First-principles data

Compound; Space group; Case; Method; Remark; Result; observed
PbSiCSn; P3m1, #156; -; GGA-PBEsol; doubtful: it includes the strain energy of another functional's geometry; energy of formation 0.64 eV/atom; -
N2OI; R-3m, #166; -; rev-vdW-DF2; -; "lattice constant a 3.105 Å; lattice constant c 44.66 Å; density 4.566 g/cm³; mean distance to the nearest neighbour 2.018 Å"; -
Sr2ZrSnO6; I4/m, #87; +1.6% uniaxial strain along [001]; GGA-PBEsol; -; "lattice constant a 5.694 Å; lattice constant c 8.391 Å; density 5.874 g/cm³; mean distance to the nearest neighbour 2.176 Å; shortest distance from Sn to its first shell of neighbours 2.055 Å; longest distance from Sn to its first shell of neighbours 2.095 Å"; -
Ba2HfO4; I4/mmm, #139; -; MACE-MPA-0 (machine-learned potential); -; volume 17.2 Å³/atom; -
Sn2SeTe; -; two-dimensional crystal, on the lattice of Ge2SeTe; MS2; doubtful: the cells may differ in a second way, such as a distortion that only some of them made, so their differences needn't come from the stated change; theoretical band gap 0.00 eV; -
TlGaO2; Fd-3m, #227; at 5 GPa; PET-OMAD-S (machine-learned potential); -; volume 17.0 Å³/atom; -
InGaSb2; P3m1, #156; at 3 GPa; GGA-PBEsol; -; volume 29.8 Å³/atom; -
CaF2-type CoSi2; -; -2% biaxial strain in the (001) plane; GFN1-xTB (tight binding); -; volume 13.5 Å³/atom; unstrained CoSi2 (Fm-3m): volume = 12.87 Å³/atom (diffraction)